zinc-blende InN (+3% uniaxial strain along [110]) was studied in PET-OMat-S (machine-learned potential), where its volume equals 16.3 Å³/atom. In the lab, unstrained InN (P63mc) shows a volume of 15.39 Å³/atom (diffraction).
barium strontium oxide (BaSr2O3) (P-3m1) (-1% uniaxial strain along [0001]) was studied in PBEsol (remark: without LO-TO splitting), where its highest zone-center phonon frequency equals 423 cm-1.
ordered CdS0.5Se0.25Te0.25 (Cm) (+3% uniaxial strain along [010], other dimensions held) was studied in PBEsol, where its mean distance to the nearest neighbour equals 2.608 Å, its shortest distance from Cd to its first shell of neighbours equals 2.561 Å and its longest distance from Cd to its first shell of neighbours equals 2.791 Å.
intermetallic MnPtGa (P6_3/mmc) (-2.4% biaxial strain in the (0001) plane, other dimensions held) was studied in TPSS, where its density of states within about 0.2 eV of the Fermi level equals 0.494 states/eV per atom, its spin polarisation near the Fermi level equals -36.67 % and its largest spin moment on one atom equals 3.148 μB.